DFT results

In the lab, O3Y2 (Ia-3) shows a density of 5.033 g/cm³ (theoretical (fully dense) density). Within DFT (PBEsol), O3Y2 (Pbcn) is found to have a crystal density of 5.423 g/cc, a mean nearest-neighbour distance of 2.223 angstrom, an a of 8.272 angstrom, a b of 5.729 angstrom, a c-axis lattice parameter of 5.836 angstrom and an average Y-site bond length (6 nearest neighbors) of 2.282 angstrom.
GeO4Si (P2_1) was studied in DFT (PBEsol), where its electron effective mass equals 0.56 m_e.
Within DFT (PBEsol), C2Ge2PbSi3 (Cm) is found to have an enthalpy of formation of 0.33 eV atom⁻¹.
Hf2TiC2N (P-3m1) was studied in MACE-MPA-0 (machine-learned potential) (remark: without LO-TO splitting), where its highest Γ-point phonon frequency equals 603 1/cm.
GaAlN2 (Pmn21) (-1.5% biaxial strain in the (100) plane) was studied in PBE0@PBE, where its calculated minimum direct band gap equals 5.152 eV.
Within SevenNet-l3i5 (machine-learned potential), Al4CdO8Sn (F-43m) (remark: without LO-TO splitting) is found to have a highest Γ-point phonon frequency of 714 1/cm.
AlCuTi2 (P4/mmm) was studied in EAM (force field), where its bulk modulus B equals 87 GPa.
matlockite-type ClFSr (P4/nmm) was studied in r2SCAN meta-GGA, where its calculated electronic band gap equals 6.51 eV.
LaNbO8Si2 (I-4m2) was studied in DFT (PBEsol), where its a equals 6.874 angstrom, its c-axis lattice parameter equals 5.986 angstrom, its crystal density equals 4.883 g/cc, its mean nearest-neighbour distance equals 1.745 angstrom, its min. Si–1NN distance equals 1.634 angstrom and its largest Si–ligand distance in the first coordination shell equals 1.661 angstrom.
O4Sn3Zn (Pmm2) (pressure: 4.5 GPa) was studied in HSEsol (remark: doubtful: the step to a band edge, which was taken from another method's bands, may not hold here), where its calculated minimum direct band gap equals 1.993 eV.
InScN2 (P4/mmm) was studied in DFT (PBEsol), where its atomic volume equals 11.9 Å3/atom.
Within DFT (PBEsol), WCoGe (P-62m) (-3% biaxial strain in the (10-10) plane, other dimensions held) is found to have a density of states N(E) averaged over approximately EF ± 0.2 eV of 1.206 states/eV per atom, a largest atomic spin magnetic moment of 0.000 μB and an average in-plane normal stress (+ tensile, − compressive) of -19.34 GPa.
Within RPBE, a sheet of SnSTe is found to have a density of states N(E) averaged over approximately EF ± 0.2 eV of 0.400 states/eV per atom and an average two-dimensional elastic modulus E2D of 23.01 N/m.
O4TiV (I-4m2) was studied in PET-OMat-S (machine-learned potential), where its c11 equals 103.8 GPa, its c12 equals 333.4 GPa, its c13 equals 127.8 GPa, its c33 equals 188.6 GPa and its c44 equals 42.18 GPa.
In experiments on Cu3TaS4 (P-43m), the highest zone-centre phonon is 413 cm⁻¹ (nanostructure, Raman). sulvanite-type Cu3TaS4 (P-43m) was studied in DFT (PBE) (remark: without LO-TO splitting), where its highest Γ-point phonon frequency equals 408 1/cm.
Within DFT (PBEsol), GeN8Si5 (Pm) (uniaxial [100] strain of +3%) is found to have a largest N–ligand distance in the first coordination shell of 1.858 angstrom and an average lateral strain of -0.821 %.
Pb2HfTiO6 (P4mm) was studied in DFT (PBEsol) (remark: doubtful), where its electron effective mass equals 0.81 m_e.
Within r2SCAN meta-GGA, Al2AsP (P3m1) is found to have an electron effective mass of 0.36 m_e.
MnBN2 (P-6m2) was studied in DFT-LDA (remark: doubtful: it includes the strain energy of another functional's geometry), where its enthalpy of formation equals -0.23 eV atom⁻¹.
Within r2SCAN meta-GGA, marcasite-type P2Ru is found to have a θD^el of 668.9 K.
Within PET-OMat-S (machine-learned potential), NiW (R-3m) is found to have an atomic volume of 13.8 Å3/atom.
Br3Cl5Zr2 (P1) ((001) biaxial strain, ε = -2%) was studied in PET-MAD-S 1.6+D3(BJ) (machine-learned potential), where its ΔE vs. the undeformed cell equals 2.377 meV atom⁻¹ and its average in-plane normal stress (+ tensile, − compressive) equals -0.670 GPa.
Within DFT (PBEsol), HfSi8TaTi2 (Pm) is found to have a calculated electronic band gap of 0.00 eV.
Experiment gives BaO3Ti (P4mm) a formation enthalpy of -1659.8 kJ/mol (298 K). Within r2SCAN meta-GGA, tetragonal BaO3Ti (P4mm) (remark: doubtful: it includes the strain energy of another functional's geometry) is found to have an enthalpy of formation of -3.37 eV atom⁻¹.
When CuNa2P (Cmcm) is measured, a = 8.67, b = 6.98, c = 5.3 Å (on the paper's own axes). Within DFT (PBEsol), CuNa2P (Cmcm) (uniaxial [100] strain of +2.4%) is found to have an a of 8.839 angstrom, a b of 6.862 angstrom, a c-axis lattice parameter of 5.177 angstrom, a crystal density of 2.972 g/cc, a mean nearest-neighbour distance of 2.609 angstrom and a min. Na–1NN distance of 3.002 angstrom.
MoW3 (Cmmm) was studied in r2SCAN meta-GGA, where its density of states N(E) averaged over approximately EF ± 0.2 eV equals 0.437 states/eV per atom and its Fermi-surface average of vF equals 7.853 10⁵ m/s.
Within DFT (PBE), CrNi3 (R-3m) is found to have a density of states N(E) averaged over approximately EF ± 0.2 eV of 1.516 states/eV per atom, a Fermi-surface average of vF of 2.427 10⁵ m/s, a spin polarization near the Fermi level of -27.46 % and a largest atomic spin magnetic moment of 0.437 μB.
cubic Ge2In2O7 ((001) biaxial strain, ε = +2.4%) was studied in CHGNet 0.3.0 (machine-learned potential), where its ΔE vs. the undeformed cell equals 11.84 meV atom⁻¹ and its average in-plane normal stress (+ tensile, − compressive) equals 7.037 GPa.
Within LAK, IrPt (Pm-3m) is found to have a density of states N(E) averaged over approximately EF ± 0.2 eV of 1.367 states/eV per atom and a Fermi-surface average of vF of 4.026 10⁵ m/s.
Within DFT (PBEsol), HfO6Pb2Ru (Fm-3m) is found to have an atomic volume of 13.0 Å3/atom.
GeSi7 (I-42m) ((001) biaxial strain, ε = -1.5%) was studied in SevenNet-0 (machine-learned potential), where its atomic volume equals 20.4 Å3/atom.
As2Nb3P2Ta (Cm) ((001) biaxial strain, ε = +0.5%) was studied in DFT (PBEsol), where its atomic volume equals 16.4 Å3/atom.